First-principles data

formula	space group	case	functional	remark	result	experiment
Ag6InSn	No. 123	-	GGA-PBE	-	E_f -0.02 eV per atom	-
Br6Cs2Se	No. 225	-2.4% [111] uniaxial strain	PBE+D3	-	computed bandgap energy 1.61 eV	-
N6NbTi5	No. 164	+1.5% [1-100] uniaxial strain	GFN1-xTB (tight binding)	-	volume 8.6 Å3/atom	-
CaTi2GeO6	Fm-3m	at 9 GPa	GGA-PBEsol	-	lowest optical phonon frequency at Γ (imaginary shown as negative) -248.6 cm⁻¹	-
AsGaPTl	No. 25	+0.75% equibiaxial strain in (001)	GGA-PBEsol	without LO-TO splitting	highest-frequency Γ mode without LO–TO splitting 306 cm⁻¹	-
MoWS4	P-3m1	-	rev-vdW-DF2	-	volume 18.0 Å3/atom	-
As3CuSn4	No. 187	in the CuCd4As3 lattice	PBE+D3(BJ)	-	computed bandgap energy 0.00 eV	-
BiSbS3	-	sheet	GGA-PBE	-	E_vac − E_VBM 6.00 eV	-
SSe3SnZr	No. 156	+2.4% equibiaxial strain in (0001)	rev-vdW-DF2	-	electron effective mass 0.44 mₑ	-
Bi4Pb7Se13	No. 12	+1% [100] uniaxial strain	GGA-PBEsol	-	lattice parameter a 14.14 angstrom; length of lattice vector b 4.190 angstrom; unit cell dimension c 23.36 angstrom; D_calc 8.006 g/cm³; mean NN distance 2.893 angstrom; shortest center-to-vertex distance in the Se coordination polyhedron 2.777 angstrom	Bi4Pb7Se13 (C2/m): a = 13.991, b = 4.262, c = 23.432 Å (300 K, on the paper's own axes); unstrained Bi4Pb7Se13 (monoclinic, C2/m): density 8.06 g/cm³ (single crystal, 100 K, X-ray density)
tetragonal F6KSb	No. 132	-	SevenNet-l3i5 (machine-learned potential)	-	E_f -2.63 eV per atom	-
Cd3SeTe2	No. 156	in the Hg3SeTe2 lattice	GGA-PBEsol	-	K_0 41 GPa	-
CoNi2RuSi8	No. 65	-	PET-OMat-S (machine-learned potential)	without LO-TO splitting	highest-frequency Γ mode without LO–TO splitting 393 cm⁻¹	-
O6Sr2TiZr	No. 123	-	RPBE	-	volume 13.7 Å3/atom	-
Al4As2NP	No. 8	-	GGA-PBEsol	-	volume 18.5 Å3/atom	-
La3NbO7	No. 63	+1.2% [100] uniaxial strain	r²SCAN	-	computed bandgap energy 3.33 eV	unstrained La3NbO7 (phase not stated): band gap 3.9 eV (powder)
Janus MoSSe	-	in the GeSSe lattice	rev-vdW-DF2	-	C33 30.58 GPa; C44 17.16 GPa	-
C3Nb4Si MAX phase	-	-	PET-MAD-S 1.6 (machine-learned potential)	-	lowest optical phonon frequency at Γ (imaginary shown as negative) 66.82 cm⁻¹	-
K2CdHgCl6	P4/mmm	at 4.5 GPa	PET-MAD-S 1.6 (machine-learned potential)	-	volume 25.8 Å3/atom	-
ordered W0.75Mo0.25S2	No. 187	-	GGA-PBE	doubtful: it includes the strain energy of another functional's geometry	E_f -0.86 eV per atom	-
Au4CuIn2Sn	Pmm2	-	PET-OMat-S (machine-learned potential)	-	E_f -0.10 eV per atom	-
Cr5S8	No. 164	pressure: 2 GPa	DFT-LDA	-	net magnetization 0.99 μB/atom	-
S8Sn3Ti	No. 166	-	GGA-PBEsol	-	E_f -0.62 eV per atom	-
HLiS	No. 26	-	PBEsol+D3(BJ)	doubtful: it includes the strain energy of another functional's geometry	E_f -0.85 eV per atom	HLiS (phase not stated): formation enthalpy -254.4 kJ/mol